Computed values

Crystal & Space group & Case & Theory & Remark & Result & experimental value \\
\hline
tetragonal Al2CS & No. 122 & - & r2SCAN & - & formation energy -0.76 eV/atom & - \\
tetragonal SSe2Zn3 & No. 119 & under biaxial strain of +2.4% in the (001) plane & B3LYP & - & calculated smallest direct gap 2.725 eV & - \\
cubic Ni2Sc & No. 227 & - & r2SCAN & - & volume 13.4 Å³/atom & volume = 13.72 Å³/atom (diffraction) \\
rhombohedral Co4Cr3Zn & No. 166 & - & PBEsol & without LO-TO splitting & highest zone-center phonon 277 cm-1 & - \\
trigonal C2Ge2Nb3Ti & No. 156 & - & PBEsol & - & density of states within about 0.2 eV of the Fermi level 0.477 states/eV per atom; shear modulus (Hill average) 92.64 GPa; Young's modulus (Hill average) 239.8 GPa; elastic constant C11 274.7 GPa; elastic constant C12 137.7 GPa; elastic constant C13 162.0 GPa & - \\
orthorhombic Ca2CuO3 & No. 71 & -3% strain applied along the [100] axis & HSEsol & - & volume 11.8 Å³/atom & unstrained Ca2CuO3 (Immm): volume = 12.56 Å³/atom (diffraction) \\
CaBeGe & F-43m & - & HSE06 & - & calculated smallest direct gap 2.031 eV; hole mass (harmonic mean over directions) 0.345 m_e & - \\
tetragonal PbTiO3 & P4mm & +2% biaxial strain in the (110) plane, other dimensions held & PET-MAD-S 1.6+D3(BJ) (machine-learned potential) & doubtful: it relaxed to a cell whose proportions differ from the given one's by over 8% & energy relative to the unstrained cell 6.735 meV/atom; mean in-plane stress, positive in tension 4.084 GPa & - \\
Ga4AlP2As3 & R3m & -1.5% biaxial strain in the (0001) plane & PBEsol & - & volume 21.2 Å³/atom & - \\
PSeCl & R3m & - & r2SCAN+D3(BJ) & - & electron effective mass 0.32 m_e & - \\
MgCd2Ge3As6 & C2 & - & PBEsol & - & volume 24.9 Å³/atom & - \\
Cs3TeO3F3 & R3 & - & PBEsol & - & calculated smallest direct gap 2.858 eV & - \\